DFT results

At the HSE06 level, ZrNbIn (space group I4mm, tetragonal) shows a ΔHf of -0.10 eV per atom. At the r²SCAN level, fluorite-type PtSn2 (space group Fm-3m, cubic) (-2.4% (110) biaxial strain) shows a calculated electronic band gap of 0.00 eV. At the MACE-MPA-0 (machine-learned potential) level, Ni3Sn (space group P63/mmc, hexagonal) (uniaxial ε_[1-100] = +2.4%, ε⊥ = 0) (remark: without LO-TO splitting) shows a maximum zone-center phonon frequency (no LO-TO splitting) of 228 cm^-1. At the DD-r2SCANH level, Ga2STe2 (space group Imm2) shows a calculated electronic band gap of 2.48 eV. At the r²SCAN level, GaAl5N5As (space group R3, rhombohedral) shows an atomic volume of 12.2 Å³ per atom. According to PBEsol, ZrPt6Al (space group P4/mmm, tetragonal) has a K0 of 250 GPa. According to HSE06, VPd2 (space group Immm) (-1.6% uniaxial strain along [001]) has a lowest zone-centre optic mode frequency (negative when imaginary) of 136.3 cm^-1. According to r²SCAN, HfSi2GeO8 (space group Cmm2) (at 3 GPa) has a static dielectric constant ε0 of 28.1. According to PBEsol, Sc2InBN4 (space group Pm, monoclinic) has an orientationally averaged effective hole mass (harmonic average) of 0.753 m_e. According to HISS, WTi3C4 (space group Pmm2, orthorhombic) has a N(E) within ~0.2 eV of EF of 0.500 states/eV per atom. According to PET-OMAD-S+D3(BJ) (machine-learned potential), TiSe2Cl2 (space group P-1) has a K0 of 35 GPa. According to HSE06, SrCa2As2P (space group Amm2, orthorhombic) has a calculated electronic band gap of 0.64 eV. According to LDA, BiGaO3 (space group R-3, rhombohedral) has a K0 of 53 GPa. According to PBEsol, CaRuCoSi2 (space group I-4m2, tetragonal) has an atomic volume of 15.6 Å³ per atom. According to r²SCAN, RbLuRuH6 (space group F-43m) has an atomic volume of 11.2 Å³ per atom. At the r2SCAN+rVV10 level, AuCrS2 (space group R-3m) (+2% biaxial strain in the (10-10) plane, other dimensions held) shows a max. atomic spin moment ms of 2.923 Bohr magnetons. According to HSE06, AlBNP (space group Pmm2, orthorhombic) (remark: without LO-TO splitting) has a maximum zone-center phonon frequency (no LO-TO splitting) of 838 cm^-1. At the r²SCAN level, δ′-niobium nitride shows a N(E) within ~0.4 eV of EF of 0.193 states/eV per atom, a polarization-averaged intraband plasma energy of 3.100 eV, an in-plane Drude plasma frequency of 2.907 eV, a Drude plasma energy ħω_p along the c axis of 3.455 eV, a ρ0λ averaged over transport directions of 25.00 10⁻¹⁶ Ω m² and a (ρλ)_ab of 28.56 10⁻¹⁶ Ω m². In experiments on NbN (Fm-3m), the plasma energy is 7.17 eV (film, 295 K, Drude-Lorentz fit to published optical spectra) and the plasma energy is 10.6 eV (film, ellipsometry). At the r²SCAN level, Hf2S4Br3Cl (space group P1, triclinic) (remark: doubtful: it includes the strain energy of another functional's geometry) shows a mixing enthalpy with respect to P-1 HfS2Br2 and P-1 HfS2Cl2 of 2.092 meV atom⁻¹. According to GLLB-SC, B5P2AsSb2 (space group C2) has an orientationally averaged effective hole mass (harmonic average) of 0.273 m_e. At the OFR2 level, TiWCN (space group Pmn21, orthorhombic) (remark: doubtful: it includes the strain energy of another functional's geometry) shows a ΔHf of -0.79 eV per atom. According to MACE-MPA-0 (machine-learned potential), Mg2Ge4Te2SSe3 (space group Cm, monoclinic) has an atomic volume of 24.5 Å³ per atom. At the LDA level, Li3Te (space group Pm-3m, cubic) shows a N(E) within ~0.2 eV of EF of 0.162 states/eV per atom. At the r²SCAN level, NaYIn2I6 (space group R3, rhombohedral) (remark: without LO-TO splitting) shows a maximum zone-center phonon frequency (no LO-TO splitting) of 156 cm^-1. At the HISS level, BaSrAgBi (space group F-43m, cubic) (+4.5% (111) biaxial strain) shows an atomic volume of 37.6 Å³ per atom. According to vdW-DF, Cs3La3Te2S4 (space group P1) (remark: doubtful: it includes the strain energy of another functional's geometry) has a ΔHf of -1.98 eV per atom. At the PBEsol level, Ca2Pd (space group I4/mcm, tetragonal) shows a (ρλ)_ab of 24.46 10⁻¹⁶ Ω m², a c-axis resistivity scaling figure of merit (ρ0λ) of 16.11 10⁻¹⁶ Ω m², a polycrystalline Poisson's ratio ν (Hill average) of 0.300, a longitudinal wave velocity of the polycrystalline aggregate of 4.163 km s⁻¹, a transverse wave speed cT in a polycrystalline solid of 2.227 km s⁻¹ and a Debye characteristic temperature from elastic data of 249.0 K. According to PET-MAD-S 1.6 (machine-learned potential), Ba3Zn2P4 (space group C2/m, monoclinic) has a ΔHf of -1.05 eV per atom. According to r²SCAN, TiCoGe (space group P-62m) (-3.6% uniaxial strain along [11-20], other dimensions held) has a total magnetic moment per atom of 0.16 μB/atom. At the MGGAC level, NaBaAgVSe4 (space group I-4, tetragonal) (remark: doubtful: the run may have ended in a false, metastable or unconverged electronic or spin state) shows a N(E) within ~0.2 eV of EF of 0.349 states/eV per atom, a spin polarisation near the Fermi level of 99.66 % and a max. atomic spin moment ms of 1.274 Bohr magnetons. According to PBEsol, AuAg (space group P-6m2) has a lowest zone-centre optic mode frequency (negative when imaginary) of 116.6 cm^-1. According to MACE-MPA-0+D3(BJ) (machine-learned potential), Ba2Ag2Bi2Se5S (space group Pm, monoclinic) has an isotropic shear modulus μ (Hill approximation) of 19.56 GPa, a Hill Young's modulus EH of 50.80 GPa, a largest normal-mode wavenumber at the simulation cell's Brillouin-zone center of 206.4 cm^-1, a mixing enthalpy with respect to P21/m BaAgBiSe3 and P21/m BaAgBiS3 of 3.139 meV atom⁻¹, a polycrystalline Poisson's ratio ν (Hill average) of 0.299 and a longitudinal wave velocity of the polycrystalline aggregate of 3.215 km s⁻¹.